DFT results

| crystal | space group | case | functional | volume [Å³/atom] | lab value |
|---|---|---|---|---|---|
| titanium tetrabromide | C2/c | (001) plane strained biaxially by +1.2% | PBE+D3(BJ) | 30 | unstrained TiBr4 (Pa-3): volume 35.67 Å³/atom (diffraction) |